DFT results

## ScZnAlO4 (R3m, #160), (0001) plane strained biaxially by -1%
rigid-ion Morse (force field) results
remark: without LO-TO splitting
highest Γ-point phonon frequency: 806 cm-1

## rock-salt indium nitride
DFT (LDA) results
remark: without LO-TO splitting
highest Γ-point phonon frequency: 284 cm-1
measured: InN (F-43m): highest zone-centre phonon 457 cm⁻¹ (film, Raman scattering)

## SnSiO4 (F-43m, #216)
DFT-PBE results
remark: without LO-TO splitting
highest Γ-point phonon frequency: 1045 cm-1

## AuZn2 (I4/mmm, #139), +2.25% axial strain along [110] at fixed cross-section
PET-MAD-S 1.6 (machine-learned potential) results
remark: without LO-TO splitting
highest Γ-point phonon frequency: 166 cm-1

## TiAl (P-6m2), +1.6% biaxial strain in the (11-20) plane, other dimensions held
DFT-PBE results
remark: without LO-TO splitting
highest Γ-point phonon frequency: 314 cm-1

## AlCu (P-6m2, #187), (0001) plane strained biaxially by +0.8%
PBEsol+D3(BJ)-ATM results
remark: without LO-TO splitting
highest Γ-point phonon frequency: 332 cm-1

## orthorhombic platinum silicide (Pnma, #62), (001) plane strained biaxially by +1%
DFT-PBEsol results
remark: without LO-TO splitting
highest Γ-point phonon frequency: 402 cm-1

## CdHgTe2 (Pmn21, #31)
Stillinger-Weber (force field) results
remark: without LO-TO splitting
highest Γ-point phonon frequency: 198 cm-1

## SiH (P-3m1, #164), (0001) plane strained biaxially by -1%
PET-MAD-S 1.6+D3(BJ) (machine-learned potential) results
remark: without LO-TO splitting
highest Γ-point phonon frequency: 2194 cm-1

## rock-salt titanium carbide (Fm-3m, #225)
DFT-r2SCAN results
remark: without LO-TO splitting
highest Γ-point phonon frequency: 514 cm-1

## Sr2TiPbO6 (P4/mmm, #123)
DFT-PBE results
remark: without LO-TO splitting
highest Γ-point phonon frequency: 727 cm-1

## In7N2P3As2 (Imm2)
GFN1-xTB (tight binding) results
remark: without LO-TO splitting
highest Γ-point phonon frequency: 384 cm-1

## ScLuTa2O8 (P2, #3)
MACE-MPA-0 (machine-learned potential) results
remark: without LO-TO splitting
highest Γ-point phonon frequency: 796 cm-1

## rock-salt erbium antimonide (Fm-3m, #225)
PET-OMat-S (machine-learned potential) results
remark: without LO-TO splitting
highest Γ-point phonon frequency: 131 cm-1

## Zr2CN (P4/mmm, #123)
DFT-PBEsol results
remark: without LO-TO splitting
highest Γ-point phonon frequency: 521 cm-1

## MgSiN2 (magnesium silicon nitride) (R3m, #160), (0001) plane strained biaxially by -1.5%
SevenNet-0 (machine-learned potential) results
remark: without LO-TO splitting
highest Γ-point phonon frequency: 1084 cm-1
measured: unstrained MgSiN2 (wurtzite-derived orthorhombic, Pna21): highest zone-centre phonon 1026 cm⁻¹ (powder, Raman)

## hexagonal LaCl3 (P63/m), -0.8% biaxial strain in the (0001) plane
DFT-PBEsol results
remark: without LO-TO splitting
highest Γ-point phonon frequency: 255 cm-1
measured: unstrained LaCl3 (P63/m): highest zone-centre phonon 217 cm⁻¹ (Raman scattering)

## MgZnO2 (P-4m2, #115)
SevenNet-0 (machine-learned potential) results
remark: without LO-TO splitting
highest Γ-point phonon frequency: 514 cm-1

## KNbO3 (Pm-3m), -2.25% biaxial strain in the (110) plane
DFT-PBE results
remark: without LO-TO splitting
highest Γ-point phonon frequency: 525 cm-1
measured: unstrained KNbO3 (cubic, Pm-3m): highest zone-centre phonon 826 cm⁻¹ (710 K, LO3 mode, IR reflectance)

## SnZnTe2 (P4mm)
rev-vdW-DF2 results
remark: without LO-TO splitting
highest Γ-point phonon frequency: 162 cm-1

## Mg6BSi2 (P-62m, #189)
SevenNet-l3i5 (machine-learned potential) results
remark: without LO-TO splitting
highest Γ-point phonon frequency: 389 cm-1

## TaNbO4 (Cmmm, #65)
PET-OMat-S (machine-learned potential) results
remark: without LO-TO splitting
highest Γ-point phonon frequency: 666 cm-1

## TaNbC2 (P-6m2)
PET-OMat-S (machine-learned potential) results
remark: without LO-TO splitting
highest Γ-point phonon frequency: 662 cm-1

## KAsO2 (potassium arsenite) (Pbcm, #57), (100) plane strained biaxially by -1%
DFT-PBEsol results
remark: without LO-TO splitting
highest Γ-point phonon frequency: 825 cm-1